When wurtzite gallium(III) arsenide ((10$\bar{1}$0) biaxial strain, ε = +1%) is calculated with MACE-MPA-0 (machine-learned potential), the volume per atom is 24 Å³/atom. Experiment gives unstrained GaAs (F-43m) a volume of 22.59 Å³/atom (diffraction).
We ran PBEsol on MnIrGa$_{2}$ (P4/mmm) (uniaxial strain ∥ [100]: +0.5%) and found that its volume per atom is 13 Å³/atom.
When PdNiSi$_{2}$ (P4mm) is calculated with LDA, the volume per atom is 12 Å³/atom.
We ran rSCAN on Sc$_{2}$InGaO$_{6}$ (P$\bar{6}$m2) and found that its volume per atom is 12 Å³/atom.
We ran r2SCAN+SOC on BaCaTi$_{2}$O$_{6}$ (Fm$\bar{3}$m) ((111) biaxial strain, ε = -1.5%) and found that its volume per atom is 12 Å³/atom.
When TiNbAlC (P$\bar{6}$m2) ((0001) biaxial strain, ε = +0.5%) is calculated with PBEsol, the volume per atom is 14 Å³/atom.
We ran PBEsol on TiSi (Pm-3m) and found that its volume per atom is 15 Å³/atom.
We ran PBEsol on zinc-blende indium(III) nitride and found that its volume per atom is 15 Å³/atom. As measured, InN (P63mc) has a volume of 15.39 Å³/atom (diffraction).
When GeBi$_{2}$Sb$_{2}$Te$_{7}$ (P3m1) ((0001) biaxial strain, ε = +1.5%) is calculated with rev-vdW-DF2, the volume per atom is 33 Å³/atom.
We ran PBEsol on CaMg2Sb2 (P-3m1) (-0.75% biaxial strain in the (0001) plane) and found that its volume per atom is 28 Å³/atom. As measured, unstrained CaMg2Sb2 (P-3m1) has a volume of 28.51 Å³/atom (diffraction).
We ran PBEsol on bcc cobalt metal and found that its volume per atom is 11 Å³/atom. Experiment gives Co (Fm-3m) a volume of 11.13 Å³/atom (diffraction).
We ran PBE on Mg$_{2}$SbI (P$\bar{6}$m2) (at 0.5 GPa) and found that its volume per atom is 29 Å³/atom.